Computed values

compound  space group  system  theory  result  observed
YW2VO8  P2/c  -  PBE+U  a-axis lattice constant 5.318 Å; length of lattice vector b 5.784 Å; lattice parameter c 10.86 Å; lattice angle β of the conventional cell 116.5 degrees  -
Ba5V3Cr2O15  Cm  -  PBE+U  a-axis lattice constant 9.977 Å; length of lattice vector b 5.757 Å; lattice parameter c 11.79 Å; lattice angle β of the conventional cell 90.60 degrees  -
VWN2  Pmn21  +3% biaxial strain in the (001) plane  r²SCAN  a-axis lattice constant 3.155 Å; length of lattice vector b 5.491 Å; lattice parameter c 5.372 Å; density 9.378 g/cm³; mean nearest-neighbour (NN) spacing 1.939 Å; minimum distance from V to its nearest neighbors 1.912 Å  -
AgAlO2  P63/mmc  -  GGA-PBEsol  a-axis lattice constant 2.882 Å; lattice parameter c 12.18 Å; density 6.324 g/cm³; mean nearest-neighbour (NN) spacing 1.962 Å; minimum distance from Ag to its nearest neighbors 2.088 Å; longest Ag–neighbour distance in the first coordination sphere 2.088 Å  a = 2.896, c = 12.219 Å (diffraction)
GeZnSSe  P-6m2  external pressure of 3 GPa  rev-vdW-DF2  a-axis lattice constant 3.753 Å; lattice parameter c 15.79 Å; density 4.293 g/cm³; mean nearest-neighbour (NN) spacing 2.394 Å; minimum distance from Zn to its nearest neighbors 2.209 Å; longest Zn–neighbour distance in the first coordination sphere 2.209 Å  -
V2CO  R-3m  ε_biax = +2% in the (0001) plane  GGA-PBEsol  a-axis lattice constant 2.992 Å; lattice parameter c 14.38 Å; density 5.805 g/cm³; mean nearest-neighbour (NN) spacing 2.056 Å; minimum distance from C to its nearest neighbors 2.004 Å; longest C–neighbour distance in the first coordination sphere 2.004 Å  -
TiSiO4  P2  +1.5% biaxial strain in the (100) plane  GGA-PBEsol  a-axis lattice constant 5.828 Å; length of lattice vector b 5.412 Å; lattice parameter c 9.378 Å; density 2.357 g/cm³; mean nearest-neighbour (NN) spacing 1.677 Å; minimum distance from O to its nearest neighbors 1.625 Å  -
monoclinic CoGe  C2/m  -  GGA-PBE  a-axis lattice constant 11.73 Å; length of lattice vector b 3.761 Å; lattice parameter c 4.932 Å; density 8.138 g/cm³; mean nearest-neighbour (NN) spacing 2.400 Å; lattice angle β of the conventional cell 99.42 degrees  a = 11.65, b = 3.807, c = 4.945 Å (on the paper's own axes), density 8.24 g/cm³ (Ni3Sn4 type, pycnometric)
alpha-quartz SiO2  P3121  +2% biaxial strain in the (11-20) plane  GGA-PBE  a-axis lattice constant 5.093 Å; lattice parameter c 5.617 Å; density 2.397 g/cm³; mean nearest-neighbour (NN) spacing 1.625 Å; minimum distance from O to its nearest neighbors 1.624 Å; longest O–neighbour distance in the first coordination sphere 1.628 Å  unstrained SiO2 (low quartz (α quartz), P3121): a = 4.913, c = 5.405 Å; unstrained SiO2 (β-quartz (low-temperature, trigonal), P3121): density 2.65 g/cm³ (298 K)
Nb4AsP3  Pmm2  -1% biaxial strain in the (001) plane  r²SCAN  a-axis lattice constant 3.323 Å; length of lattice vector b 3.340 Å; lattice parameter c 11.64 Å; density 6.931 g/cm³; mean nearest-neighbour (NN) spacing 2.540 Å; minimum distance from Nb to its nearest neighbors 2.525 Å  -
B1 KBr  -  external pressure of 1 GPa  r²SCAN  a-axis lattice constant 6.490 Å; density 2.892 g/cm³; mean nearest-neighbour (NN) spacing 3.245 Å; minimum distance from Br to its nearest neighbors 3.245 Å; longest Br–neighbour distance in the first coordination sphere 3.245 Å; volume change -5.279 %  KBr (rock-salt, Fm-3m) at ambient pressure: a = 6.58 Å (powder X-ray diffraction); KBr (rocksalt, Fm-3m) at ambient pressure: density 2.75 g/cm³
ordered InSb0.8As0.2  R3m  +3% [0001] uniaxial strain  GGA-PBEsol  a-axis lattice constant 4.523 Å; lattice parameter c 57.41 Å; density 5.565 g/cm³; mean nearest-neighbour (NN) spacing 2.778 Å; minimum distance from As to its nearest neighbors 2.677 Å; longest As–neighbour distance in the first coordination sphere 2.735 Å  -
MnCoNi2  Pmmm  +0.75% uniaxial strain along [010]  GGA-PBE  a-axis lattice constant 2.548 Å; length of lattice vector b 3.575 Å; lattice parameter c 5.038 Å; density 8.366 g/cm³; mean nearest-neighbour (NN) spacing 2.479 Å; minimum distance from Co to its nearest neighbors 2.512 Å  -
LaRh3  R-3m  external pressure of 9 GPa  GGA-PBEsol  a-axis lattice constant 5.190 Å; lattice parameter c 25.89 Å; density 11.07 g/cm³; mean nearest-neighbour (NN) spacing 2.691 Å; minimum distance from La to its nearest neighbors 2.997 Å; longest La–neighbour distance in the first coordination sphere 3.614 Å  LaRh3 (PuNi3 type, high-temperature form, R-3m) at ambient pressure: a = 5.326, c = 26.46 Å (X-ray diffraction)
SnSb  P6/mmm  external pressure of 1.5 GPa  r²SCAN  a-axis lattice constant 3.222 Å; lattice parameter c 6.099 Å; density 7.282 g/cm³; mean nearest-neighbour (NN) spacing 3.050 Å; minimum distance from Sb to its nearest neighbors 3.050 Å; longest Sb–neighbour distance in the first coordination sphere 3.222 Å  SnSb (B1, Fm-3m) at ambient pressure: density 6.94 g/cm³
Zr4Fe4Si5P2  I4/mmm  -  GGA-PBE  a-axis lattice constant 12.85 Å; lattice parameter c 5.108 Å  -
NbPBr  P-6m2  ε_biax = +1.5% in the (0001) plane  PBE+D3(BJ)  a-axis lattice constant 3.311 Å; lattice parameter c 12.45 Å; density 5.726 g/cm³; mean nearest-neighbour (NN) spacing 2.583 Å; minimum distance from P to its nearest neighbors 2.506 Å; longest P–neighbour distance in the first coordination sphere 2.506 Å  -
Cd4HgTe5  Cm  -  GGA-PBEsol  a-axis lattice constant 15.24 Å; length of lattice vector b 4.600 Å; lattice parameter c 11.25 Å; density 6.238 g/cm³; mean nearest-neighbour (NN) spacing 2.812 Å; lattice angle β of the conventional cell 119.6 degrees  -
TiSi2N4  Pm  external pressure of 10 GPa  GGA-PBEsol  a-axis lattice constant 7.595 Å; length of lattice vector b 2.956 Å; lattice parameter c 8.029 Å; density 3.540 g/cm³; mean nearest-neighbour (NN) spacing 1.741 Å; average of the 4 shortest interatomic distances from the Ti site 1.869 Å  -
PtTl4  Im-3m  external pressure of 2 GPa  GGA-PBEsol  a-axis lattice constant 6.462 Å; density 12.46 g/cm³; mean nearest-neighbour (NN) spacing 2.798 Å  -
Au4InSn  C2  -  GGA-PBEsol  a-axis lattice constant 8.704 Å; length of lattice vector b 4.925 Å; lattice parameter c 6.495 Å; density 14.60 g/cm³; mean nearest-neighbour (NN) spacing 2.846 Å; lattice angle β of the conventional cell 123.4 degrees  -
LiEuPb  P63mc  -  PBE+U  a-axis lattice constant 10.09 Å; lattice parameter c 7.876 Å  -
Ta2TiVC4  C2/m  -  GGA-PBEsol  a-axis lattice constant 10.12 Å; length of lattice vector b 3.077 Å; lattice parameter c 5.328 Å; density 10.34 g/cm³; mean nearest-neighbour (NN) spacing 2.150 Å; lattice angle β of the conventional cell 100.1 degrees  -
CoPt2NiSi4  Pm  ε_biax = -3% in the (010) plane  r²SCAN  a-axis lattice constant 5.119 Å; length of lattice vector b 3.585 Å; lattice parameter c 5.687 Å; density 9.868 g/cm³; mean nearest-neighbour (NN) spacing 2.306 Å; minimum distance from Pt to its nearest neighbors 2.410 Å  -